| Crystal | Symmetry | System | Method | Remark | Result | measured |
|---|---|---|---|---|---|---|
| Cd<sub>3</sub>ZnS<sub>4</sub> | P-43m | - | B3LYP | - | calculated lowest direct bandgap 2.622 eV | - |
| NaGeP | R3m | - | r2SCANh+SOC | - | calculated lowest direct bandgap 2.334 eV | - |
| FeO<sub>4</sub> | I-42m | P = 6 GPa | r2SCAN+D3(BJ) | doubtful: two programs disagree under rVV10 | calculated lowest direct bandgap 0.908 eV | - |
| Ga<sub>4</sub>AlAs<sub>3</sub>N<sub>2</sub> | C2 | P = 12 GPa | HLE17 | - | calculated lowest direct bandgap 1.334 eV | - |
| Be3CdZn2Se6 | P3m1 | - | PBE0 | - | calculated lowest direct bandgap 3.021 eV | - |
| InGaB<sub>2</sub>N<sub>4</sub> | I-42m | - | LDA | - | calculated lowest direct bandgap 2.033 eV | - |
| H<sub>5</sub>NCl<sub>2</sub> | Imm2 | P = 4 GPa | DD-r2SCANH | - | calculated lowest direct bandgap 9.409 eV | - |
| TeSe2 | C2 | -2.25% biaxial strain in the (010) plane, other dimensions held | HSE06+D3(BJ) | - | calculated lowest direct bandgap 1.343 eV | - |
| Au<sub>2</sub>AsPS<sub>8</sub> | C2 | - | r²SCAN | - | calculated lowest direct bandgap 0.970 eV | - |
| BiSbTe<sub>5</sub> | Cm | -2% uniaxial strain parallel to [010] | HSE06+D3(BJ) | - | calculated lowest direct bandgap 0.961 eV | - |
| LaBi<sub>2</sub>O<sub>4</sub>Br | P4/mmm | - | HSE06 | - | calculated lowest direct bandgap 2.934 eV | - |
| Ga<sub>5</sub>P<sub>2</sub>As<sub>3</sub> | Cm | P = 6 GPa | HSE06 | - | calculated lowest direct bandgap 2.349 eV | GaAs0.6P0.4 (alloy, F-43m) at ambient pressure: band gap = 1.91 eV (300 K) |
| TiSiC<sub>2</sub> | P-4m2 | under uniaxial strain of +2% in the [001] direction, other dimensions fixed | HSE12s | - | calculated lowest direct bandgap 0.959 eV | - |
| NbIrPb | F-43m | - | HSE06 | - | calculated lowest direct bandgap 1.908 eV; directionally averaged hole effective mass (harmonic mean) 0.649 m₀ | - |
| In<sub>3</sub>Al<sub>2</sub>AsSb<sub>4</sub> | R3m | - | sX-LDA | doubtful: the gap is so narrow that the bands may be crossed or inverted | calculated lowest direct bandgap 0.061 eV | - |
| InAl3P2Sb2 | Cm | - | RS-DDH | - | calculated lowest direct bandgap 1.655 eV | - |
| Mg<sub>2</sub>CdZnO<sub>4</sub> | Cm | +1% biaxial strain in (001), no Poisson relaxation | HISS | - | calculated lowest direct bandgap 3.771 eV | - |
| Cs<sub>2</sub>RbI<sub>3</sub> | P-3m1 | - | AM05 | - | calculated lowest direct bandgap 3.930 eV | - |
| InMoO<sub>4</sub>F | C2/m | -1.5% uniaxial strain parallel to [001] | DD-r2SCANH | - | calculated lowest direct bandgap 7.486 eV | - |
| KYSe<sub>2</sub> | P-3m1 | - | SCAN | - | calculated lowest direct bandgap 2.932 eV | - |
| BeZnSe<sub>2</sub> | Pmc2<sub>1</sub> | - | GGA-PBEsol | - | calculated lowest direct bandgap 2.335 eV | - |
| BeGaAlTe<sub>4</sub> | I-4 | +1.6% biaxial strain in (001), no Poisson relaxation | WC | - | calculated lowest direct bandgap 1.744 eV | - |
| InSiTe<sub>3</sub> | P-31m | +0.8% biaxial strain parallel to (0001) | HSE03 | - | calculated lowest direct bandgap 1.162 eV | - |
| RbKBr<sub>2</sub>F<sub>2</sub> | Cmcm | +3% biaxial strain in (100), no Poisson relaxation | HSE06 | - | calculated lowest direct bandgap 3.339 eV | - |